DFT results

Q: What does PBE give for OsFe₃B₄ [Pm] (+1% equibiaxial strain in (001))?
A: The net spin moment is 0.56 μB/atom.

Task: estimate the optB88-vdW result for VMoCl₆ [P3̄1m] (+2% equibiaxial strain in (101̄0)).
Answer: net spin moment 0.48 μB/atom

Q: What does B3LYP give for MgFeF4 [Cmmm]?
A: The net spin moment is 0.67 μB/atom.

Task: estimate the PBEsol result for Mn (manganese) [Im3̄m] (remark: not the ground state).
Answer: net spin moment 0.80 μB/atom

Q: What does PBE give for Mg₂Co₂Cd₃ [P6₃/mmc]?
A: The net spin moment is 0.26 μB/atom.

Q: What does PBEsol give for Fe₂Mn [I4/mmm] (uniaxial strain ∥ [110]: -1.5%) (remark: doubtful)?
A: The net spin moment is 0.70 μB/atom.

Q: What does r2SCAN give for Bi2Cr4O9 [Pbam]?
A: The net spin moment is 0.80 μB/atom.

Task: estimate the LDA result for CaMnSi [P4/nmm].
Answer: net spin moment 0.55 μB/atom

Q: What does PBEsol give for B20 manganese monosilicide (uniaxial strain ∥ [111]: -0.8%)?
A: The net spin moment is 0.46 μB/atom.
In experiments on unstrained MnSi (cubic B20, P213), the saturation moment per atom is 0.2 μB (single crystal, SQUID magnetometry).

Q: What does PBE give for MnS (manganese sulfide) [P6₃/mmc] (under 15 GPa)?
A: The net spin moment is 0.00 μB/atom.

Task: estimate the PBE result for Mn₈Co₁₃Ga₂C₆ [Fm3̄m].
Answer: net spin moment 1.00 μB/atom

Task: estimate the PBEsol result for SnFeGe [Ima2] (AFM stacking of FM (001) layers).
Answer: net spin moment 0.00 μB/atom

Task: estimate the PBEsol result for Cr₂Nb₂C₃Si [P3m1] (+1% equibiaxial strain in (0001)) (remark: doubtful).
Answer: net spin moment 0.20 μB/atom

Task: estimate the PBEsol result for Li₂Fe₃TeO₈ [P6₃mc] (+1.5% equibiaxial strain in (0001)).
Answer: net spin moment 0.95 μB/atom

Q: What does LDA give for SrEuTi2O6 [I-42m]?
A: The net spin moment is 0.68 μB/atom.

Q: What does PBEsol give for Ba2CaOsO6 [Fm-3m] (+0.75% biaxial strain in the (111) plane)?
A: The net spin moment is 0.18 μB/atom.

Q: What does r2SCAN give for L10 NiFe [P4/mmm] (-0.5% biaxial strain in the (001) plane)?
A: The net spin moment is 1.74 μB/atom.
Measurements on unstrained Fe0.5Ni0.5 (alloy, Fm-3m) find a saturation moment per atom of 1.56 μB (single crystal, 300 K, disordered, volume magnetization).

Task: estimate the PBEsol result for VWSe₄ [Cmmm] (in the unit cell of NbWSe₄).
Answer: net spin moment 0.10 μB/atom

Q: What does LDA give for VSnTe₄ [P3̄m1]?
A: The net spin moment is 0.24 μB/atom.

Task: estimate the PBEsol result for SrInVO4 [I4mm] (at 7.5 GPa).
Answer: net spin moment 0.07 μB/atom

Q: What does LDA give for SnReSe₄ [P3̄m1]?
A: The net spin moment is 0.13 μB/atom.

Q: What does r2SCAN give for CoNi₂Cu [C2/m]?
A: The net spin moment is 0.75 μB/atom.

Q: What does PBE give for Fe₂Co₃Ni₂ [I4mm] (uniaxial strain ∥ [110]: +3.6%)?
A: The net spin moment is 1.61 μB/atom.

Task: estimate the PBE result for MgMnSeTe [Pm] (ε = +2% along [001], all other strain components zero).
Answer: net spin moment 0.00 μB/atom